PBEsol gives L12 AuCu3 (Pm-3m, cubic) a second-order elastic constant C44 of 80.15 GPa, an isotropic Poisson ratio (VRH) of 0.352, a longitudinal wave velocity of the polycrystalline aggregate of 4.425 km/s, a polycrystalline transverse sound velocity of 2.116 km/s and a θ_D from the mean sound velocity of 302.8 K. When it is measured, the C44 is 68 GPa (L1_2, single crystal, 298 K) and the Debye temperature is 285 K (ordered L1_2, calorimetric).
MACE-MPA-0 (machine-learned potential) predicts that LuCdGe (P63mc) (remark: doubtful: it relaxed to a cell whose proportions differ from the given one's by over 8%) has a second-order elastic constant C44 of 39.18 GPa, an isotropic Poisson ratio (VRH) of 0.308, a longitudinal wave velocity of the polycrystalline aggregate of 3.283 km/s, a polycrystalline transverse sound velocity of 1.728 km/s and a θ_D from the mean sound velocity of 205.9 K.
MACE-MPA-0 (machine-learned potential) gives Zr2VN3 (P-3m1, trigonal) a second-order elastic constant C44 of 117.6 GPa, an isotropic Poisson ratio (VRH) of 0.294, a longitudinal wave velocity of the polycrystalline aggregate of 7.500 km/s, a polycrystalline transverse sound velocity of 4.054 km/s and a θ_D from the mean sound velocity of 603.4 K.
PET-OMAD-S (machine-learned potential) predicts that AlB2-type MgB2 (P6/mmm) has a second-order elastic constant C44 of 67.91 GPa, an isotropic Poisson ratio (VRH) of 0.185, a longitudinal wave velocity of the polycrystalline aggregate of 10.84 km/s, a polycrystalline transverse sound velocity of 6.740 km/s and a θ_D from the mean sound velocity of 1045 K. Measurements on it find a Poisson's ratio of 0.181 (ceramic, resonant ultrasound spectroscopy) and a Debye temperature of 965 K (polycrystal, calorimetric).
r²SCAN gives TaWMo2 (F-43m) a second-order elastic constant C44 of 97.38 GPa, an isotropic Poisson ratio (VRH) of 0.311, a longitudinal wave velocity of the polycrystalline aggregate of 5.438 km/s, a polycrystalline transverse sound velocity of 2.850 km/s and a θ_D from the mean sound velocity of 375.2 K.
PET-MAD-S 1.6+D3(BJ) (machine-learned potential) gives ScInGaN3 (P3m1, trigonal) a second-order elastic constant C44 of 102.1 GPa, an isotropic Poisson ratio (VRH) of 0.288, a longitudinal wave velocity of the polycrystalline aggregate of 7.344 km/s, a polycrystalline transverse sound velocity of 4.005 km/s and a θ_D from the mean sound velocity of 599.3 K.
PBE predicts that rock salt zirconium(IV) carbide has a second-order elastic constant C44 of 153.6 GPa, an isotropic Poisson ratio (VRH) of 0.205, a longitudinal wave velocity of the polycrystalline aggregate of 8.190 km/s, a polycrystalline transverse sound velocity of 4.988 km/s and a θ_D from the mean sound velocity of 696.8 K. Measurements on it find a C44 of 159.3 GPa (single crystal, 298 K, carbon-deficient, ZrC0.89 to ZrC0.94), a Poisson's ratio of 0.196 (cubic, polycrystal, 293 K), a longitudinal speed of sound of 8.24 km/s (298 K) and a Debye temperature of 649 K (calorimetric, per gram-atom basis, average or preferred value, low-temperature heat capacity).
PET-OMAD-S (machine-learned potential) gives Mg2PI (R-3m, rhombohedral) a second-order elastic constant C44 of 15.48 GPa, an isotropic Poisson ratio (VRH) of 0.270, a longitudinal wave velocity of the polycrystalline aggregate of 4.649 km/s, a polycrystalline transverse sound velocity of 2.609 km/s and a θ_D from the mean sound velocity of 303.4 K.
PET-OMAD-S (machine-learned potential) gives LaAgSb2 (P4/nmm, tetragonal) a second-order elastic constant C44 of 25.42 GPa, an isotropic Poisson ratio (VRH) of 0.311, a longitudinal wave velocity of the polycrystalline aggregate of 3.620 km/s, a polycrystalline transverse sound velocity of 1.896 km/s and a θ_D from the mean sound velocity of 214.5 K. As measured, it has a Debye temperature of 260 K (layered tetragonal Sb-square-net structure, single crystal, calorimetric, relaxation calorimetry).
PBEsol predicts that potassium hydride (Fm-3m, cubic) has a second-order elastic constant C44 of 10.08 GPa, an isotropic Poisson ratio (VRH) of 0.199, a longitudinal wave velocity of the polycrystalline aggregate of 4.433 km/s, a polycrystalline transverse sound velocity of 2.716 km/s and a θ_D from the mean sound velocity of 318.6 K.
PBEsol predicts that AlB2-type niobium diboride has a second-order elastic constant C44 of 240.8 GPa, an isotropic Poisson ratio (VRH) of 0.202, a longitudinal wave velocity of the polycrystalline aggregate of 9.303 km/s, a polycrystalline transverse sound velocity of 5.685 km/s and a θ_D from the mean sound velocity of 895.4 K. In experiments on it, the Debye temperature is 720 K (300 K).
MACE-MPA-0 (machine-learned potential) gives stumpflite (PtSb) a second-order elastic constant C44 of 23.54 GPa, an isotropic Poisson ratio (VRH) of 0.382, a longitudinal wave velocity of the polycrystalline aggregate of 3.631 km/s, a polycrystalline transverse sound velocity of 1.589 km/s and a θ_D from the mean sound velocity of 192.2 K.
PET-OMat-S (machine-learned potential) gives RhPtRuAl3 (P4mm, tetragonal) a second-order elastic constant C44 of 96.99 GPa, an isotropic Poisson ratio (VRH) of 0.291, a longitudinal wave velocity of the polycrystalline aggregate of 5.720 km/s, a polycrystalline transverse sound velocity of 3.106 km/s and a θ_D from the mean sound velocity of 429.5 K.
PBE+D3(BJ) predicts that GaBNAs (P-6m2, hexagonal) (ε_biax = -1% in the (0001) plane) has a second-order elastic constant C44 of 4.35 GPa, an E(ε) − E(0) of 5.721 meV atom⁻¹ and an isotropic Poisson ratio (VRH) of 0.285.
PET-OMAD-S (machine-learned potential) predicts that CdHgTe2 (R3m, rhombohedral) has a second-order elastic constant C44 of 8.73 GPa, an isotropic Poisson ratio (VRH) of 0.376, a longitudinal wave velocity of the polycrystalline aggregate of 2.778 km/s, a polycrystalline transverse sound velocity of 1.239 km/s and a θ_D from the mean sound velocity of 127.9 K.
PBEsol gives SiSn (P-6m2) a second-order elastic constant C44 of 27.60 GPa, an isotropic Poisson ratio (VRH) of 0.249, an empirically predicted hardness H_V of 5.628 GPa, a longitudinal wave velocity of the polycrystalline aggregate of 4.954 km/s, a polycrystalline transverse sound velocity of 2.862 km/s and a θ_D from the mean sound velocity of 316.2 K.
PET-OMat-S (machine-learned potential) predicts that Cd2HgSeTe2 (I-4m2) has a second-order elastic constant C44 of 20.48 GPa, an isotropic Poisson ratio (VRH) of 0.330, a longitudinal wave velocity of the polycrystalline aggregate of 3.018 km/s, a polycrystalline transverse sound velocity of 1.521 km/s and a θ_D from the mean sound velocity of 156.2 K.
MACE-MPA-0 (machine-learned potential) predicts that boron thiophosphate (I-4, tetragonal) has a second-order elastic constant C44 of 28.87 GPa, an isotropic Poisson ratio (VRH) of 0.243, a longitudinal wave velocity of the polycrystalline aggregate of 5.154 km/s, a polycrystalline transverse sound velocity of 3.003 km/s and a θ_D from the mean sound velocity of 368.6 K.
PET-MAD-S 1.6 (machine-learned potential) gives L10 PtZn (P4/mmm, tetragonal) a second-order elastic constant C44 of 94.91 GPa, an isotropic Poisson ratio (VRH) of 0.338, a longitudinal wave velocity of the polycrystalline aggregate of 4.170 km/s, a polycrystalline transverse sound velocity of 2.062 km/s and a θ_D from the mean sound velocity of 284.9 K.
PBEsol predicts that fluorite cadmium difluoride (Fm-3m, cubic) (2.5 GPa) has a second-order elastic constant C44 of 24.09 GPa, an isotropic Poisson ratio (VRH) of 0.373, a longitudinal wave velocity of the polycrystalline aggregate of 5.068 km/s, a polycrystalline transverse sound velocity of 2.281 km/s and a θ_D from the mean sound velocity of 327.3 K. Experiment gives CdF2 (Fm-3m) at ambient pressure a C44 of 21.8 GPa. Experiment gives CdF2 (fluorite, Fm-3m) at ambient pressure a Poisson's ratio of 0.36 (295 K, Hill average of single-crystal constants, ultrasonic pulse), a longitudinal speed of sound of 4.838 km/s (295 K, Hill average of single-crystal constants, ultrasonic pulse), a transverse speed of sound of 2.26 km/s (295 K, Hill average of single-crystal constants, ultrasonic pulse) and a Debye temperature of 321.9 K (295 K, from elastic constants, Hill average of single-crystal constants, ultrasonic pulse).
PET-OMAD-S (machine-learned potential) gives hexagonal-diamond Ge (P63/mmc) (at 1.5 GPa) a second-order elastic constant C44 of 37.37 GPa, an isotropic Poisson ratio (VRH) of 0.260, a longitudinal wave velocity of the polycrystalline aggregate of 4.953 km/s, a polycrystalline transverse sound velocity of 2.822 km/s and a θ_D from the mean sound velocity of 331.9 K. Experimentally, Ge (Fd-3m) at ambient pressure has a Poisson's ratio of 0.28, a longitudinal speed of sound of 5400 m/s, or 5.4 km/s (low frequency) and a Debye temperature of 375 K (0 K, from elastic constants). Experimentally, Ge (cubic, Fd-3m) at ambient pressure has a transverse speed of sound of 3.2 km/s.
PET-OMAD-S (machine-learned potential) gives Al2PAs (R3m, rhombohedral) a second-order elastic constant C44 of 33.79 GPa, an isotropic Poisson ratio (VRH) of 0.281, an empirically predicted hardness H_V of 5.831 GPa, a longitudinal wave velocity of the polycrystalline aggregate of 6.429 km/s, a polycrystalline transverse sound velocity of 3.548 km/s and a θ_D from the mean sound velocity of 422.4 K.
PBE gives trimagnesium dibismuthide (P-3m1, trigonal) (constrained to the Mg3Sb2 lattice) a second-order elastic constant C44 of 19.38 GPa, an isotropic Poisson ratio (VRH) of 0.333, a longitudinal wave velocity of the polycrystalline aggregate of 3.515 km/s, a polycrystalline transverse sound velocity of 1.758 km/s and a θ_D from the mean sound velocity of 197.1 K. Measurements on unstrained Mg3Bi2 (P-3m1) find a longitudinal speed of sound of 3.12 km/s (polycrystal, resonant ultrasound spectroscopy), a transverse speed of sound of 1.522 km/s (polycrystal, resonant ultrasound spectroscopy) and a Debye temperature of 175 K (single crystal, calorimetric, T^3 term of low-temperature heat capacity).
PET-OMAD-S (machine-learned potential) predicts that niobium monoarsenide (I41md, tetragonal) (10 GPa) has a second-order elastic constant C44 of 85.20 GPa, an isotropic Poisson ratio (VRH) of 0.312, a longitudinal wave velocity of the polycrystalline aggregate of 6.087 km/s, a polycrystalline transverse sound velocity of 3.181 km/s and a θ_D from the mean sound velocity of 418.2 K. Experiment gives NbAs (Weyl semimetal phase, I41md) at ambient pressure a Debye temperature of 450 K (single crystal, calorimetric, thermal relaxation calorimetry).
MACE-MPA-0 (machine-learned potential) gives TiMoSiC (P63mc, hexagonal) a second-order elastic constant C44 of 108.2 GPa, an isotropic Poisson ratio (VRH) of 0.258, a longitudinal wave velocity of the polycrystalline aggregate of 7.007 km/s, a polycrystalline transverse sound velocity of 4.000 km/s and a θ_D from the mean sound velocity of 566.1 K.
PET-OMAD-S (machine-learned potential) predicts that AlB2-type yttrium diboride (8 GPa) has a second-order elastic constant C44 of 169.0 GPa, an isotropic Poisson ratio (VRH) of 0.169, a longitudinal wave velocity of the polycrystalline aggregate of 8.389 km/s, a polycrystalline transverse sound velocity of 5.296 km/s and a θ_D from the mean sound velocity of 773.5 K.
LDA predicts that rock-salt TiB (Fm-3m) has a second-order elastic constant C44 of 45.44 GPa, an isotropic Poisson ratio (VRH) of 0.307, a longitudinal wave velocity of the polycrystalline aggregate of 8.414 km/s, a polycrystalline transverse sound velocity of 4.442 km/s and a θ_D from the mean sound velocity of 663.5 K. Experiment gives TiB (Pnma) a Debye temperature of 662 K (calorimetric, traces of TiB2, low-temperature specific heat).
PET-OMat-S (machine-learned potential) gives WGeSi (P4/nmm, tetragonal) a second-order elastic constant C44 of 136.1 GPa, an isotropic Poisson ratio (VRH) of 0.206, a longitudinal wave velocity of the polycrystalline aggregate of 5.683 km/s, a polycrystalline transverse sound velocity of 3.457 km/s and a θ_D from the mean sound velocity of 465.6 K.
PET-OMat-S (machine-learned potential) gives In2AlPSb2 (I-4m2) a second-order elastic constant C44 of 31.04 GPa, an isotropic Poisson ratio (VRH) of 0.283, an empirically predicted hardness H_V of 3.672 GPa, a longitudinal wave velocity of the polycrystalline aggregate of 4.108 km/s, a polycrystalline transverse sound velocity of 2.260 km/s and a θ_D from the mean sound velocity of 239.1 K.
PET-OMAD-S (machine-learned potential) predicts that Hf2NbCN2 (P3m1, trigonal) has a second-order elastic constant C44 of 201.1 GPa, an isotropic Poisson ratio (VRH) of 0.239, a longitudinal wave velocity of the polycrystalline aggregate of 6.302 km/s, a polycrystalline transverse sound velocity of 3.690 km/s and a θ_D from the mean sound velocity of 542.0 K.
PET-OMAD-S (machine-learned potential) predicts that chalcopyrite copper gallium ditelluride (I-42d, tetragonal) has a second-order elastic constant C44 of 30.92 GPa, an isotropic Poisson ratio (VRH) of 0.316, a longitudinal wave velocity of the polycrystalline aggregate of 3.724 km/s, a polycrystalline transverse sound velocity of 1.933 km/s and a θ_D from the mean sound velocity of 214.9 K. Experiment gives it a longitudinal speed of sound of 3.817 km/s, a transverse speed of sound of 2.115 km/s (polycrystal, ultrasonic pulse-echo) and a Debye temperature of 226.2 K (extrapolated to 0 K).
PBEsol gives B1 vanadium(IV) carbide a second-order elastic constant C44 of 195.4 GPa, an isotropic Poisson ratio (VRH) of 0.221, a longitudinal wave velocity of the polycrystalline aggregate of 10.27 km/s, a polycrystalline transverse sound velocity of 6.147 km/s and a θ_D from the mean sound velocity of 983.2 K. Experimentally, VC (Fm-3m) has a Poisson's ratio of 0.22 (cubic).